Calculated properties

compound & symmetry & theory & result & experimental value \\
\hline
intermetallic La$_2$Ni$_3$Rh & No. 166 & r²SCAN & distance between nearest nickel atoms 2.57 Å; distance between the nearest nickel and rhodium atoms 2.66 Å; distance between the nearest lanthanum and rhodium atoms 3.02 Å & - \\
LiHF$_2$ & No. 166 & r²SCAN & electric field gradient V$_{zz}$ at Li 0.00 ×10²¹ V/m²; electric field gradient V$_{zz}$ at H 0.87 ×10²¹ V/m²; H quadrupolar asymmetry parameter η$_Q$ 0.00; absolute value of the nuclear quadrupole coupling constant of hydrogen 0.060 MHz; highest NQR transition frequency for H 0.045 MHz; electric field gradient V$_{zz}$ at F 10.4 ×10²¹ V/m² & - \\
Li$_3$Co$_3$(PO$_4$)$_4$ & No. 1 & r2SCAN+U & mean atomic volume 11.3 Å3/atom & - \\
Sc$_6$IrP$_2$ (scandium iridium phosphide) & No. 189 & r²SCAN & ρλ along the worst axis 62.0 ×10⁻¹⁶ Ω m²; current spin polarisation P 34 % & - \\
C9H8BrIOSe & P21 & r2SCAN+rVV10 & C 2p electron count per atom (filled states) 2.7; band center ε_2p − E$_{VBM}$ of occupied C states -5.45 eV; H 1s electron count per atom (filled states) 0.6; band center ε_1s − E$_{VBM}$ of occupied H states -6.57 eV; O 2p electron count per atom (filled states) 4.6; band center ε_2p − E$_{VBM}$ of occupied O states -5.21 eV & - \\
RbCu$_2$Br$_3$ (rubidium copper bromide) & No. 63 & r2SCAN+rVV10 & bulk modulus 20 GPa & - \\
Al$_2$V$_4$O$_9$ (aluminum vanadium oxide) & No. 15 & HSE06 & max abs(m) in V atomic spheres 1.52 μ_B & - \\
SmIr$_2$Ge$_2$ (samarium iridium germanide) & No. 129 & r²SCAN & plasma frequency 4.00 eV; rms Fermi velocity ⟨v_F²⟩^(1/2) 4.87 ×10⁵ m/s; bulk resistivity × electron mean free path 16.2 ×10⁻¹⁶ Ω m²; minimum plasma energy ħω_p 2.14 eV; maximum plasma frequency 4.66 eV; resistivity–mean free path product along the best axis 12.2 ×10⁻¹⁶ Ω m² & - \\
Sc$_2$MoInC (scandium molybdenum indium carbide) & No. 123 & r²SCAN & spectral width of the indefinite-permittivity range 0.00 eV; average interband ε₂ between 800 and 2500 nm 25 & - \\
intermetallic Ca$_3$Ag$_7$Zn$_2$ & No. 166 & r²SCAN & mean atomic volume 20.6 Å3/atom & - \\
intermetallic Ba$_6$Sr$_8$Ir & No. 148 & r²SCAN & plasma frequency 1.49 eV; rms Fermi velocity ⟨v_F²⟩^(1/2) 2.19 ×10⁵ m/s; bulk resistivity × electron mean free path 52.3 ×10⁻¹⁶ Ω m²; minimum plasma energy ħω_p 1.29 eV; maximum plasma frequency 1.82 eV; resistivity–mean free path product along the best axis 37.7 ×10⁻¹⁶ Ω m² & - \\
Ba8RhAu2Sb & P2/m & r²SCAN & plasma frequency 1.30 eV; rms Fermi velocity ⟨v_F²⟩^(1/2) 2.40 ×10⁵ m/s; bulk resistivity × electron mean free path 74.7 ×10⁻¹⁶ Ω m²; minimum plasma energy ħω_p 1.04 eV; maximum plasma frequency 1.51 eV; resistivity–mean free path product along the best axis 55.1 ×10⁻¹⁶ Ω m² & - \\
intermetallic Ba$_2$ThMg$_2$Bi$_4$ & No. 12 & r2SCAN+rVV10 & stiffness coefficient c$_{46}$ 3.1 GPa & - \\
C$_{22}$H$_{24}$O$_6$S$_2$ & No. 2 & r2SCAN+rVV10 & electric field gradient V$_{zz}$ at S -25.9 ×10²¹ V/m²; S quadrupolar asymmetry parameter η$_Q$ 0.65; absolute value of the nuclear quadrupole coupling constant of sulfur 43.4 MHz; highest NQR transition frequency for S 23.2 MHz & - \\
Ga3AlO6 & P-1 & HSE06 & calculated minimum vertical gap between the valence and conduction bands 4.66 eV; calculated SOC-corrected band gap 4.63 eV & Al0.5Ga1.5O3 (alloy, monoclinic beta, C2/m): band gap 5.15 eV (film, XPS energy loss onset) \\
Fe$_2$Sb$_3$Se & No. 6 & r²SCAN & Se 4p electron count per atom (filled states) 4.5; occupied Se 4p band center relative to the Fermi level -3.92 eV & - \\
Pr₃OsI₃ & P2₁/m, No. 11 & r2SCAN+rVV10 & valence-band separation E$_{v1}$ − E$_{v2}$ 0.00 eV & - \\
intermetallic LaPd$_2$SnBi & No. 129 & r²SCAN & Im ε$_{inter}$ at ħω = 0.5 eV 41; Im ε$_{inter}$ at ħω = 0.75 eV 34; Im ε$_{inter}$ at ħω = 1 eV 20; Im ε$_{inter}$ at ħω = 1.25 eV 15; Im ε$_{inter}$ at ħω = 1.5 eV 14; Im ε$_{inter}$ at ħω = 2 eV 15 & - \\
Dy$_3$InS$_6$ (dysprosium indium sulfide) & No. 58 & r²SCAN & shear modulus G 42.4 GPa; Young's modulus E 110 GPa; lateral contraction ratio ν 0.29; ρ 6.21 g/cm^3; bulk modulus −V(∂P/∂V) 87.5 GPa; elastic anisotropy index Aᵁ 0.12 & - \\
Ni8PdPt6 & C2/m & r²SCAN & plasma frequency 4.48 eV; rms Fermi velocity ⟨v_F²⟩^(1/2) 3.39 ×10⁵ m/s; bulk resistivity × electron mean free path 11.0 ×10⁻¹⁶ Ω m²; minimum plasma energy ħω_p 4.20 eV; maximum plasma frequency 4.85 eV; resistivity–mean free path product along the best axis 9.52 ×10⁻¹⁶ Ω m² & - \\
intermetallic Ni$_{12}$Zn$_3$Al & No. 123 & r²SCAN & μ_0M_s 0.35 T; spin polarization ratio at the Fermi level -60 % & - \\
NiOBr & No. 129 & r2SCAN+U+rVV10 & Im ε$_{inter}$ at ħω = 0.5 eV 4.7; Im ε$_{inter}$ at ħω = 0.75 eV 5.3; Im ε$_{inter}$ at ħω = 1 eV 4.6; Im ε$_{inter}$ at ħω = 1.25 eV 0.57; Im ε$_{inter}$ at ħω = 1.5 eV 0.29; Im ε$_{inter}$ at ħω = 2 eV 0.28 & - \\
intermetallic Ir$_3$In$_7$ & No. 229 & r²SCAN & wavelength of the dip in reflectivity 670 nm; reflectance at the dip minimum 37 % & - \\
InCrSnF6 & P3m1 & r2SCAN+U+rVV10 & in-plane (ab) hole effective mass 8.0 m_e; effective hole mass along the crystallographic c axis 10 m_e & - \\